DFT results

When unstrained BaZrO3 (Pm-3m) is measured, the volume is 14.73 Å³/atom (diffraction). Calculations on cubic perovskite BZO (-1% axial strain in the [111] direction) with PBE yield a volume of 15 Å3/atom.
Calculations on Mg3ZnO4 [R-3m, No. 166] (-1% axial strain in the [11-20] direction) with r2SCANh yield a calculated E_gap of 4.8 eV.
In experiments on LaLuO3 (Pnma), the optical gap is 5.6 eV (at an unstated temperature, on a single crystal). Calculations on lanthanum lutetium oxide [P3m1, No. 156] with HSE03 yield a calculated smallest direct gap of 5.679 eV.
With Stillinger-Weber (force field), we obtain for CdZn3S2Se2 [R3m, No. 160] a volume of 22 Å3/atom.